Computed values

Ba2MgCdZn2Se6 (C2/m) ((010)-plane biaxial strain: -1.6%) was studied in GGA-PBEsol, where its static ε_r equals 15.8. L12 Pt3Al ((110)-plane biaxial strain: +0.8%) was studied in MEAM (force field) (remark: without LO-TO splitting), where its ω_max(Γ) equals 362 cm⁻¹. Within GGA-PBEsol, SrHfP2O8 (P-3m1) is found to have an electron effective mass m* of 0.67 m_e. Within AK13, GaAl2P3 (Imm2) ((001)-plane biaxial strain: +1%) is found to have a calculated smallest valence-to-conduction band gap at the same k-point of 3.212 eV. As measured, unstrained Si (Ia-3) has a volume of 18.26 Å³/atom (diffraction). silicon-III ((001)-plane biaxial strain: -3%) was studied in SCC-DFTB (tight binding), where its volume per atom equals 17.7 Å³/atom. Within PET-OMat-S (machine-learned potential), Ba3Sb2O8 (R-3m) (ε_biax = +2.4% in the (0001) plane, all other strains zero) (remark: without LO-TO splitting) is found to have an ω_max(Γ) of 739 cm⁻¹. In the lab, ZnTe (zinc blende, F-43m) at ambient pressure shows a highest zone-centre phonon of 177 cm⁻¹ (single crystal, 300 K, off-resonance Raman). Within HSE06 hybrid DFT, ZnTe (zinc telluride) (P6_3mc) (under 4 GPa) (remark: without LO-TO splitting) is found to have an ω_max(Γ) of 218 cm⁻¹. Within GGA-PBEsol, TiW2Sb (P4_2/mmc) is found to have a minimum optical phonon frequency ω_min at the Γ point (imaginary modes negative) of 92.53 cm⁻¹, a basal-plane resistivity due to electron-phonon scattering at 300 K of 25.07 μΩ cm, a c-axis resistivity due to electron-phonon scattering at 300 K of 42.56 μΩ cm, a λ of 0.492 and an electron mean free path λ (300 K) of 4.623 nm. Within r2SCAN meta-GGA, stannite copper zinc germanium sulfide (I-42m) (ε_biax = -1.5% in the (001) plane, all other strains zero) is found to have a minimum optical phonon frequency ω_min at the Γ point (imaginary modes negative) of 81.18 cm⁻¹. Within HSE06 hybrid DFT, SrSi2 (strontium disilicide) (P6_3mc) is found to have a DOS within ~0.2 eV of E_F of 0.102 states/eV per atom. Within GGA-PBEsol, Ti3N (P6_322) is found to have a volume per atom of 13.5 Å³/atom. Within r2SCAN+D3(BJ), SiGeS2 (Cm) is found to have a maximum zone-centre phonon frequency ω_max of the modelled cell of 551.5 cm⁻¹ and an enthalpy of mixing ΔH_mix from the Cmc21 end members SiS and GeS of 10.04 meV atom⁻¹.